DFT results

| formula | symmetry | system | functional | remark | result | observed |
|---|---|---|---|---|---|---|
| Ru2CaSrO6 | Amm2, #38 | uniaxial strain ε = +1.6% along [001] | MACE-MPA-0 (machine-learned potential) | - | E_strain 1.379 meV per atom; longitudinal stress in uniaxial tension (+) or compression (−) 2.306 GPa | - |
| ZrTi2N3 | C2/m | - | PBEsol | - | near-Fermi-level density of states (DOS, window half-width ≈ 0.4 eV) 0.389 states/eV per atom | - |
| Ru4Ge3Si | R3 | +2% biaxial strain in the (11-20) plane | PBE | - | atomic volume 15 A^3/atom | - |
| BP | P-6m2 | - | HSE06@PBE | - | calculated band gap 1.0 eV | BP (adamantine, F-43m): band gap = 2.0 eV (300 K) |
| Ti2TaC2Si | P3m1, #156 | under +3% shear between [1-100] and [11-20] | PBEsol | - | calculated band gap 0.0 eV | - |
| ReCaBa2S6 | I4/m, #87 | uniaxial strain ε = -3% along [001] | PBEsol | - | atomic volume 24 A^3/atom | - |
| L12 TaRh3 | Pm-3m | - | r2SCAN | - | formation enthalpy -0.6 eV/atom | - |
| zinc blende CdSe | - | - | HSEsol | - | calculated band gap 1.4 eV | band gap = 1.7 eV (zincblende, 300 K) |
| SnSi6C7 | R3m, #160 | at p = 8 GPa | PBE | - | atomic volume 11 A^3/atom | - |
| ordered AlSe0.5S0.5 | - | sheet | HSE06@PBE | doubtful | electron affinity (EA) 3.8 eV | - |
| HfTiNbN3 | P-3m1 | +1.5% uniaxial strain along [0001] | PET-OMat-S (machine-learned potential) | - | E_strain 1.959 meV per atom; longitudinal stress in uniaxial tension (+) or compression (−) 3.824 GPa | - |
| AlCuNi | P3m1, #156 | - | EAM (force field) | doubtful: it relaxed to a cell whose proportions differ from the given one's by over 8% | bulk modulus K 67 GPa | - |
| SnPbSi2O8 | Pm | - | MACE-MPA-0 (machine-learned potential) | - | formation enthalpy -1.9 eV/atom | - |
| Ni3RuSi8 | Cmmm, #65 | (001) biaxial strain, ε = +1% | MACE-MPA-0 (machine-learned potential) | - | atomic volume 14 A^3/atom | - |
| NiPtCo2Si4 | Pm, #6 | (001) biaxial strain, ε = -1% | GFN1-xTB (tight binding) | doubtful: it relaxed to a cell whose proportions differ from the given one's by over 8% | E_strain 1.177 meV per atom; direction-averaged in-plane stress σ_ip (positive for tension) -1.865 GPa | - |
| YAl3O6 | R3 | - | GW (G₀W₀@PBE) | - | calculated lowest direct bandgap 7.290 eV | - |
| InGaP2 | P3m1 | on the lattice of InGaAs2 | MACE-MPA-0 (machine-learned potential) | - | min. optical phonon freq. at Γ (imag. as negative) 72.54 cm^-1 | - |
| GeSSe | P3m1, #156 | - | PET-MAD-S 1.6+D3(BJ) (machine-learned potential) | without LO-TO splitting | top zone-centre optical mode 363 cm^-1 | - |
| Nb3ZrSi4 | Pm, #6 | - | PET-MAD-S 1.6 (machine-learned potential) | - | bulk modulus K 176 GPa | - |
| VCaSrO4 | I4mm, #107 | under +1.5% shear between [110] and [001] | LDA | - | net magnetic moment μ 0.1 μB per atom | - |
| NbO2 | C2/m, #12 | uniaxial strain ε = -4.5% along [001] | PBE | doubtful: the average over energy may be far from the value at the Fermi level itself, and can even change the other way | near-Fermi-level density of states (DOS, window half-width ≈ 0.4 eV) 0.320 states/eV per atom | - |
| Mo2W2STe7 | Pm, #6 | - | rev-vdW-DF2 | - | smallest first-neighbour distance of sulfur 2.408 Å; largest S–ligand distance in the first coordination shell 2.457 Å | - |
| HgP2 | P21/c, #14 | same cell size and shape as ZnP2 | HSE06 | - | calculated band gap 1.2 eV | - |
| HfTi3AlN3 | P-3m1 | +0.5% uniaxial strain along [0001] | LDA | - | ⟨ε_⊥⟩ -0.105 % | - |
| SrAl2B2O7 | R32 | - | r2SCAN | doubtful | direction-averaged hole mass m_h (harmonic mean) 4.684 m_e | - |
| Mg3IrFeO6 | R-3c | - | PBE+U | - | atomic volume 11 A^3/atom | - |
| RuLaKO4 | I4mm, #107 | (001) biaxial strain, ε = +4.5% | revPBE | - | atomic volume 15 A^3/atom | - |
| NbTaAsP | Cm, #8 | - | PBE | - | a 12.08 Å; b-axis length 3.425 Å; cell parameter along the c axis 6.764 Å; density ρ 9.389 g/cc; mean nearest-neighbour distance 2.561 Å; conventional unit cell angle β 106.3 ° | - |
| 4H-SiC | P63mc, #186 | at p = 10 GPa | PBE | - | min. optical phonon freq. at Γ (imag. as negative) 190.6 cm^-1; mean electronic dielectric constant ε_∞ 7.019 | SiC (4-layer polytype, P63mc) at ambient pressure: electronic permittivity = 6.78 (along c, fit to measured refractive indices) |
| Ga2CdS4 | Fd-3m, #227 | - | LDA | - | elastic stiffness constant C44 50.85 GPa; polycrystalline Poisson's ratio ν (Hill average) 0.351 | - |
| ZnCd2MgSe4 | Pm, #6 | - | MACE-MPA-0 (machine-learned potential) | - | atomic volume 28 A^3/atom | - |
| MoWC | Pnc2, #30 | +3% [100] uniaxial strain, lateral dimensions fixed | r2SCAN | - | mean nearest-neighbour distance 2.118 Å; smallest first-neighbour distance of tungsten 2.117 Å; largest W–ligand distance in the first coordination shell 2.143 Å | - |